Computed values

At the r²SCAN level, monoclinic PtSnGe [P2_1/c, #14] shows a formation energy per atom of -0.39 eV atom⁻¹.
At the r²SCAN+U level, tetragonal BaHg2F6 [I4/mmm, #139] shows a formation energy per atom of -2.44 eV atom⁻¹.
At the r²SCAN+rVV10 level, orthorhombic Si2BC2P [Cmc2_1, #36] shows a formation energy per atom of -0.20 eV atom⁻¹.
At the r²SCAN+rVV10 level, tetragonal NaNd2Co2Si2 [I4/mmm, #139] shows a formation energy per atom of -0.53 eV atom⁻¹.
At the r²SCAN level, tetragonal LaPd4Al [P4/mmm, #123] shows a formation energy per atom of -0.88 eV atom⁻¹.
At the r²SCAN level, δ-AuSn [P6_3/mmc, #194] shows a formation energy per atom of -0.13 eV atom⁻¹. When it is measured, the formation enthalpy is -30.5 kJ/mol (at 273 K, by metal solution calorimetry).
According to r²SCAN, monoclinic K3Bi2(PO4)3 [C2/c, #15] has a formation energy per atom of -2.26 eV atom⁻¹.
According to r²SCAN, hexagonal HgMo3Te3 [P6_3/m, #176] has a formation energy per atom of -0.21 eV atom⁻¹.
According to r²SCAN+rVV10, tetragonal vanadyl arsenate [P4/n, #85] has a formation energy per atom of -1.91 eV atom⁻¹.
At the r²SCAN level, rhombohedral potassium niobium oxide [R-3, #148] shows a formation energy per atom of -2.75 eV atom⁻¹. As measured, KNbO3 (orthorhombic perovskite, Amm2) has a formation enthalpy of -1336 kJ/mol (powder, 298 K, oxide melt solution calorimetry with thermochemical cycle).
According to r²SCAN, cubic Sr4Zn3Si20 [Pm-3n, #223] has a formation energy per atom of -0.20 eV atom⁻¹.
At the r²SCAN+rVV10 level, CsInS2 [C2] shows a formation energy per atom of -1.19 eV atom⁻¹.
According to r²SCAN, trigonal Ta2Si2C5 [P-3m1, #164] has a formation energy per atom of -0.09 eV atom⁻¹.
According to r²SCAN, trigonal TiMo2In2C2 [P3m1, #156] has a formation energy per atom of -0.23 eV atom⁻¹.
At the r²SCAN+U level, triclinic BaAg23CdNi7F48 [P-1, #2] shows a formation energy per atom of -1.66 eV atom⁻¹.
At the HSE06 level, tetragonal Pt2OS [P-4m2, #115] shows a formation energy per atom of -0.52 eV atom⁻¹.
At the r²SCAN level, rhombohedral Ag2AuF [R3m, #160] shows a formation energy per atom of -0.53 eV atom⁻¹.
According to r²SCAN+rVV10, Ni12GaTe20Cl3 [C2/m] has a formation energy per atom of -0.33 eV atom⁻¹.
According to r²SCAN+rVV10, rhombohedral Ir7As5Te3Se8 [R3, #146] has a formation energy per atom of -0.50 eV atom⁻¹.
According to r²SCAN, GeSi [I-4m2] has a formation energy per atom of 0.01 eV atom⁻¹.
According to r²SCAN, tetragonal Sc3Ga4Al7 [P4/mmm, #123] has a formation energy per atom of -0.39 eV atom⁻¹.
According to r²SCAN, Sr2CuPaO6 [P21/c] has a formation energy per atom of -2.80 eV atom⁻¹.
According to r²SCAN, tetragonal V3WRe5Al [I4/mmm, #139] has a formation energy per atom of -0.35 eV atom⁻¹.
At the r²SCAN level, monoclinic Hf2Zr2NbC4N [C2/m, #12] shows a formation energy per atom of -1.18 eV atom⁻¹.